DFT results

Compound  Symmetry  Case  Theory  Remark  Result  experiment
GaAl3N4  Cm  -1% biaxial strain in the (001) plane  PBEsol  -  V/N 10.6 Å³ per atom  -
AlAuFeMn  #216  -  PBE  -  net magnetic moment μ 1.21 μB/atom  -
ordered Sn0.5Ge0.5O2  #216  -  PBE  without LO-TO splitting  highest Γ-point phonon frequency 988 cm-1  -
ordered Mg0.25Zn0.75O  #156  -2.4% (0001) biaxial strain  PBE  -  calculated E_gap 1.12 eV  Mg0.25Zn0.75O (alloy, wurtzite, P63mc): band gap 3.8 eV (film, 300 K, optical absorption)